Computed values

Within PBE, Al2 C2 Nb3 Ti1 (P3̄m1) (biaxial ε∥ = +2%, (0001) plane) is found to have a unit-cell parameter a of 3.156 Å, a unit cell dimension c of 27.44 Å, a calculated density of 5.674 g cm⁻³, an average distance from each atom to its closest neighbor of 2.352 Å, a d_min(Ti–first shell) of 2.140 Å and a largest Ti–ligand distance in the first coordination shell of 2.140 Å.
Ag2 Au1 In1 (P6̄m2) was studied in PBEsol, where its unit-cell parameter a equals 2.993 Å, its unit cell dimension c equals 9.343 Å, its calculated density equals 12.08 g cm⁻³ and its average distance from each atom to its closest neighbor equals 2.883 Å.
Within LDA, Ni3 Pt1 Si4 (R3) (+1.6% [0001] uniaxial strain) is found to have a unit-cell parameter a of 6.427 Å, a unit cell dimension c of 7.956 Å, a calculated density of 8.464 g cm⁻³, an average distance from each atom to its closest neighbor of 2.349 Å, a d_min(Si–first shell) of 2.327 Å and a largest Si–ligand distance in the first coordination shell of 2.982 Å.
Within r2SCAN, Rh2 Th1 (P6₃/mmc) (under an applied pressure of 3 GPa) is found to have a unit-cell parameter a of 4.678 Å, a unit cell dimension c of 5.881 Å, a calculated density of 13.04 g cm⁻³, an average distance from each atom to its closest neighbor of 2.781 Å, a d_min(Rh–first shell) of 2.701 Å and a largest Rh–ligand distance in the first coordination shell of 3.075 Å. When Rh2 Th1 (P63/mmc) at ambient pressure is measured, a = 4.629, c = 5.849 Å (diffraction).
Al1 C2 Nb3 (P6₃/mmc) was studied in PBE, where its unit-cell parameter a equals 3.123 Å, its unit cell dimension c equals 19.19 Å, its calculated density equals 6.755 g cm⁻³ and its average distance from each atom to its closest neighbor equals 2.306 Å.
Within PBE, Tl (Im-3m) is found to have a unit-cell parameter a of 3.974 Å, a calculated density of 10.81 g cm⁻³ and an average distance from each atom to its closest neighbor of 3.442 Å. As measured, it has a = 3.882 Å (β, bcc, phase stable above 230 C) and a density of 11.54 g/cm³ (β).
tantalum(V) oxide (Ta₂O₅) (I4/mmm) was studied in LDA, where its unit-cell parameter a equals 5.204 Å, its unit cell dimension c equals 9.540 Å, its calculated density equals 5.681 g cm⁻³, its average distance from each atom to its closest neighbor equals 1.894 Å and its smallest separation between any tantalum atom and another atom equals 1.872 Å. Measurements on Ta2O5 (phase not stated) find a density of 8.2 g/cm³ (given as specific gravity).
Bi1 Ge2 Sb3 Te8 (Pm) (biaxial ε∥ = -0.75%, (001) plane) was studied in rev-vdW-DF2, where its unit-cell parameter a equals 7.401 Å, its b lattice parameter equals 4.262 Å, its unit cell dimension c equals 14.15 Å, its calculated density equals 6.577 g cm⁻³, its average distance from each atom to its closest neighbor equals 2.976 Å and its d_min(Ge–first shell) equals 2.834 Å.